DFT results

| Formula | Space group | System | Functional | Remark | Result | measured |
|---|---|---|---|---|---|---|
| Rb2Al2Si3O10 | Fdd2 | at 300 K | r2SCAN | - | lattice thermal conductivity 1.2 W/(m K); isotopically pure lattice thermal conductivity 1.2 W/(m K); lattice thermal conductivity in 100 nm grains 1.1 W/(m K); lattice thermal diffusivity 0.66 mm²/s; isochoric heat capacity 1.78 MJ/(m³ K); heat capacity weighted anharmonic linewidth percent of frequency 4.5 | - |
| 27R-carborundum | - | at 600 K | r2SCAN | - | lattice thermal conductivity 130 W/(m K); isotopically pure lattice thermal conductivity 140 W/(m K); lattice thermal conductivity in 100 nm grains 60 W/(m K); lattice thermal diffusivity 40 mm²/s; isochoric heat capacity 3.33 MJ/(m³ K); heat capacity weighted anharmonic linewidth percent of frequency 0.37 | - |
| HfSe2 (hafnium(IV) selenide) | R-3m, no. 166 | at 600 K | r²SCAN+rVV10 | - | lattice thermal conductivity (a) 5.5 W/(m K); lattice thermal conductivity (b) 5.5 W/(m K); lattice thermal conductivity (c) 1.1 W/(m K) | - |
| ordered Mg0.25Hg0.25Zn0.5S | I-42m, no. 121 | at 300 K | r2SCAN | - | lattice thermal conductivity 3.7 W/(m K); isotopically pure lattice thermal conductivity 3.8 W/(m K); lattice thermal conductivity in 100 nm grains 2.0 W/(m K); lattice thermal diffusivity 2.1 mm²/s; isochoric heat capacity 1.72 MJ/(m³ K); heat capacity weighted anharmonic linewidth percent of frequency 1.8 | - |
| WTeSe | C2/m, no. 12 | at 600 K | r²SCAN+rVV10 | metallic, and in good metals electrons carry most of the heat; the lattice part leaves out scattering by electrons, so may be too high | lattice thermal conductivity (a) 1.9 W/(m K); lattice thermal conductivity (b) 4.9 W/(m K); lattice thermal conductivity (c) 8.3 W/(m K) | - |
| Ca3BO3P | P63/mmc, no. 194 | at 600 K | r2SCAN | - | lattice thermal conductivity 1.8 W/(m K); isotopically pure lattice thermal conductivity 1.8 W/(m K); lattice thermal conductivity in 100 nm grains 1.6 W/(m K); lattice thermal diffusivity 0.79 mm²/s; isochoric heat capacity 2.27 MJ/(m³ K); heat capacity weighted anharmonic linewidth percent of frequency 6.4 | - |
| TaMgLaSrO6 | Pc, no. 7 | at 300 K | r2SCAN | - | lattice thermal conductivity 3.5 W/(m K); isotopically pure lattice thermal conductivity 3.5 W/(m K); lattice thermal conductivity in 100 nm grains 2.3 W/(m K); lattice thermal diffusivity 1.3 mm²/s; isochoric heat capacity 2.60 MJ/(m³ K); heat capacity weighted anharmonic linewidth percent of frequency 2.8 | - |
| TiYO3F | C2/m, no. 12 | at 300 K | r2SCAN | - | lattice thermal conductivity (a) 3.8 W/(m K); lattice thermal conductivity (b) 6.1 W/(m K); lattice thermal conductivity (c) 3.1 W/(m K) | - |
| FeSO4 (iron(II) sulphate) | Pnma, no. 62 | at 300 K | r²SCAN+U | - | lattice thermal conductivity (a) 2.9 W/(m K); lattice thermal conductivity (b) 2.3 W/(m K); lattice thermal conductivity (c) 2.3 W/(m K) | - |
| ZrAgKSeS2 | P21/m, no. 11 | at 300 K | r2SCAN | - | lattice thermal conductivity 1.1 W/(m K); isotopically pure lattice thermal conductivity 1.1 W/(m K); lattice thermal conductivity in 100 nm grains 0.87 W/(m K); lattice thermal diffusivity 0.70 mm²/s; isochoric heat capacity 1.60 MJ/(m³ K); heat capacity weighted anharmonic linewidth percent of frequency 5.0 | - |
| CoZn3O4 | Pmn21, no. 31 | at 300 K | r²SCAN+U | - | lattice thermal conductivity 41 W/(m K); isotopically pure lattice thermal conductivity 44 W/(m K); lattice thermal conductivity in 100 nm grains 19 W/(m K); lattice thermal diffusivity 15 mm²/s; isochoric heat capacity 2.79 MJ/(m³ K); heat capacity weighted anharmonic linewidth percent of frequency 0.73 | - |
| melilite-type FeBa2Ge2O7 | - | at 300 K | r²SCAN+U | - | lattice thermal conductivity (a) 1.5 W/(m K); lattice thermal conductivity (b) 1.5 W/(m K); lattice thermal conductivity (c) 1.1 W/(m K) | - |
| Sr3Fe2O4Cl2 | I4/mmm | at 300 K | r²SCAN+U | - | lattice thermal conductivity (a) 4.5 W/(m K); lattice thermal conductivity (b) 4.5 W/(m K); lattice thermal conductivity (c) 1.2 W/(m K) | - |
| BeCu2GeS4 | I-42m, no. 121 | at 300 K | r2SCAN | - | lattice thermal conductivity 9.2 W/(m K); isotopically pure lattice thermal conductivity 9.3 W/(m K); lattice thermal conductivity in 100 nm grains 4.1 W/(m K); lattice thermal diffusivity 4.4 mm²/s; isochoric heat capacity 2.09 MJ/(m³ K); heat capacity weighted anharmonic linewidth percent of frequency 2.1 | - |
| alpha-cristobalite germanium(IV) oxide | - | at 300 K | r2SCAN | - | lattice thermal conductivity 6.7 W/(m K); isotopically pure lattice thermal conductivity 6.8 W/(m K); lattice thermal conductivity in 100 nm grains 4.8 W/(m K); lattice thermal diffusivity 3.4 mm²/s; isochoric heat capacity 1.97 MJ/(m³ K); heat capacity weighted anharmonic linewidth percent of frequency 2.0 | GeO2 (P42/mnm): thermal conductivity 52.9 W/(m K) (film, 1100 nm, along c, 300 K, time-domain thermoreflectance) |
| chalcopyrite AgGaS2 | I-42d | at 300 K | r2SCAN | - | lattice thermal conductivity (a) 1.1 W/(m K); lattice thermal conductivity (b) 1.1 W/(m K); lattice thermal conductivity (c) 0.98 W/(m K) | thermal conductivity 1.5 W/(m K) (in the basal plane, 300 K), thermal conductivity 1.4 W/(m K) (along c, 300 K) |